With PBEsol, we obtain for MnPdTe2 (space group P-3m1, trigonal) a lattice constant a of 4.127 angstrom, a c lattice constant of 5.692 angstrom, a density ρ of 8.237 g cm⁻³, a mean nearest-neighbor separation of 2.768 angstrom and a min. internuclear distance of 2.761 angstrom. With SevenNet-l3i5 (machine-learned potential), we obtain for the Va_P× defect (next to 2 B) in B3AlP4 (space group P-4m2, tetragonal) (32-atom supercell, elemental reference states) an E_f of 2.8 eV. Calculations on a sheet of WMoS3Se (space group Cm) (3 layers) with HSE06@PBE yield a calculated band-gap energy of 1.1 eV. With PBEsol+D3(BJ), we obtain for ordered Sn0.5Si0.5C (space group P-4m2, tetragonal) a mixing energy relative to SnC and SiC in the F-43m structure of 95.60 meV atom⁻¹. Calculations on a (010)-oriented surface of PdNi3GeSi (space group P21/m, monoclinic) (5.6 Å thick) with PBE yield an electron work function of 4.7 eV. Calculations on In6TeSe2S3 (space group Cm) with PBE+D3(BJ) yield a mean Se–neighbor distance (3 nearest neighbors) of 2.638 angstrom and a mean Te–neighbor distance (3 nearest neighbors) of 2.810 angstrom. Calculations on C substituting for N in InTi2N (space group P63/mmc) (25% C) with PBE yield a lattice constant a of 3.122 angstrom, a c lattice constant of 13.99 angstrom, a mean distance between the dopant and its 6 nearest neighbours of 2.120 angstrom and a per-atom volume change ΔV/V_0 of 1.375 %. Experiment gives AlH3 (R-3c) an optical gap of 3.72 eV (powder, UV-vis diffuse reflectance absorption edge). With HSE03, we obtain for γ-AlH3 a calculated E_g^dir of 4.212 eV.